- beta-SeCl4: vdW-DF-cx volume 27.7 Å^3/atom; vs measured: volume = 27.18 Å³/atom (diffraction)
- Hg7InS6Cl5 (P-1): BLYP (remark: it relaxed far from the starting structure) calculated minimum direct energy gap 1.22 eV
- CeRhAs (Pnma): vdW-DF3-opt2 magnetic moment per atom 0.00 μB/atom
- antifluorite Na2S: HSE06+D3 volume 21.4 Å^3/atom; vs measured: volume = 23.39 Å³/atom (diffraction)
- antifluorite SnMg2 (Fm-3m): DFT (PBEsol) bulk elastic modulus 44 GPa; vs measured: bulk modulus = 41 GPa
- skutterudite RhSb3: rev-vdW-DF2 volume 25.4 Å^3/atom; vs measured: volume = 24.59 Å³/atom (diffraction)
- scheelite-type WEuO4: PBE0 high-frequency dielectric constant 3.68; vs measured: electronic permittivity = 3.24 (scheelite type)
- pyrite CoS2: BLYP isotropic shear modulus 51.6 GPa, isotropic Young's modulus 131 GPa, aggregate Poisson's ratio 0.274, second-order elastic constant C11 151 GPa, second-order elastic constant C12 70.0 GPa, second-order elastic constant C13 70.0 GPa
- monoclinic Ba(IO3)2·H2O (C2/c): BEEF-vdW lattice parameter along the a axis 13.803 angstrom, cell length b 8.314 angstrom, lattice constant c 9.277 angstrom, beta 132.13 deg; vs measured: b = 7.981 Å (single crystal, 295 K, single-crystal X-ray diffraction, on the paper's own axes)
- 3C-SiC (F-43m): DFT (PBE) (remark: of the electrons alone, at long wavelengths) real part of the refractive index 2.65, optical anisotropy Δn 0.000; vs measured: refractive index = 2.64 (β (zincblende)); SiC (phase not stated): size of the birefringence = 0.043 (visible)
- claudetite (As2O3) (P21/c): DFT (r2SCAN) formation energy -1.26 eV per atom; vs measured: formation enthalpy = -654.8 kJ/mol (claudetite (monoclinic))
- spinel Sn3N4: r²SCAN+D4 bulk elastic modulus 192 GPa; vs measured: bulk modulus = 158 GPa (powder, high-pressure X-ray diffraction in argon)
- β-Nb3Br8: vdW-DF2 (remark: without LO-TO splitting) highest Γ-point phonon frequency 274 cm-1; vs measured: highest zone-centre phonon = 310 cm⁻¹ (300 K, polarized Raman scattering)
- monoclinic CuP2 (P21/c): DFT (PBEsol) lattice parameter along the a axis 5.737 angstrom, cell length b 4.760 angstrom, lattice constant c 7.432 angstrom, beta 112.79 deg; vs measured: a = 5.8, b = 4.806, c = 7.526 Å (X-ray diffraction, on the paper's own axes)
- spinel Co2ZnO4: DFT (r2SCAN) lattice parameter along the a axis 8.060 angstrom; vs measured: a = 8.047 Å (spinel)
- orthorhombic Ca10Ge16B6O51 (Pba2): DFT (PBEsol) formation energy -2.32 eV per atom
- hardystonite (ZnCa2Si2O7): hybrid DFT (HSE06) high-frequency dielectric constant 2.76
- rock salt UN: B3LYP spin magnetic moment of U 1.78 Bohr magnetons; vs measured: ordered moment = 0.75 μB (for U)
- tetragonal BaC2 (I4/mmm): MACE-MPA-0 (a learned potential that was trained on PBE), at its own relaxed structure and not DFT's formation energy 0.10 eV per atom; vs measured: formation enthalpy = -17.7 kcal/mol (298 K)
- skutterudite CoAs3 (Im-3): vdW-DF3-opt2 lattice parameter along the a axis 8.224 angstrom; vs measured: a = 8.204 Å
- gamma-PbCsI3, on the r2SCAN+rVV10 structure: G₀W₀@r²SCAN, plus r²SCAN's shift by spin-orbit coupling calculated VBM–CBM gap 1.97 eV
- tetragonal WCaO4 (I41/a): PBE+U (remark: of the electrons alone, at long wavelengths) real part of the refractive index 1.93, optical anisotropy Δn 0.0138; vs measured: refractive index = 1.9368 (scheelite, single crystal), size of the birefringence = 0.016 (scheelite, at 589 nm, natural)
- orthorhombic W2Na2O7 (Cmce): r²SCAN0 volume 14.2 Å^3/atom; vs measured: volume = 14.36 Å³/atom (diffraction)
- monoclinic Al2SrO4, on the r2SCAN structure: G₀W₀@r²SCAN calculated minimum direct energy gap 7.44 eV; vs measured: band gap = 6.5 eV
- cubic Cu3Ba4Ge20 (Pm-3n): RPBE volume 24.1 Å^3/atom; vs measured: volume = 22.53 Å³/atom (diffraction)
- monoclinic TiS3 (P21/m): optB86b-vdW volume 18.4 Å^3/atom; vs measured: volume = 18.12 Å³/atom (293 K, diffraction)
- α-MoO3 (Pnma), on the r2SCAN+rVV10 structure: evGW0 calculated minimum direct energy gap 4.86 eV; vs measured: MoO3 (orthorhombic alpha-MoO3, Pnma): smallest direct gap = 3.2 eV (nanostructure, diffuse reflectance spectroscopy)
- orthorhombic CdCs2Ge3S8 (P212121): DFT (PBEsol) formation energy -0.72 eV per atom
- Heusler SnMnNi2 (Fm-3m): optB86b-vdW volume 13.6 Å^3/atom; vs measured: volume = 13.85 Å³/atom (diffraction)
- Cr2AlC MAX phase (P63/mmc): RPBE formation energy -0.16 eV per atom
- BeAl2O4 (Pnma), on the r2SCAN structure: B3LYP calculated VBM–CBM gap 8.83 eV; vs measured: band gap = 9.0 eV (chrysoberyl, single crystal)
- orthorhombic Ni3B (Pnma): revPBE+D3 volume 9.0 Å^3/atom; vs measured: volume = 9.48 Å³/atom (293 K, diffraction)